GeS2 (space group P42/nmc) by G₀W₀@r2SCAN → calculated E$_{g}$^G₀W₀ 2.74 eV [measured: GeS2 (amorphous): optical gap = 3.07 eV (298 K, Tauc gap)]
GaLiGeO$_{4}$ (space group P4$_{1}$22) by G₀W₀@r2SCAN → calculated E$_{g}$^G₀W₀ 5.75 eV
rutile-type silicon dioxide by G₀W₀@r2SCAN → calculated E$_{g}$^G₀W₀ 9.22 eV [measured: optical gap = 8.75 eV (single crystal, 290 K, optical absorption threshold)]
LiNbO3-type zinc metastannate by G₀W₀@r2SCAN → calculated E$_{g}$^G₀W₀ 3.57 eV [measured: band gap = 3.4 eV]
WO3 (space group P21/c) by G₀W₀@r2SCAN → calculated E$_{g}$^G₀W₀ 3.39 eV [measured: WO3 (monoclinic): band gap = 2.6 eV (approximate value)]
magnesium zinc tin selenide (MgZnSnSe$_{4}$) (space group I-4) by G₀W₀@r2SCAN → calculated E$_{g}$^G₀W₀ 2.35 eV
SnSi2O6 (space group C2/c) by G₀W₀@r2SCAN → calculated E$_{g}$^G₀W₀ 6.77 eV
germanium(II) oxide (space group Pca2$_{1}$) by G₀W₀@r2SCAN → calculated E$_{g}$^G₀W₀ 3.31 eV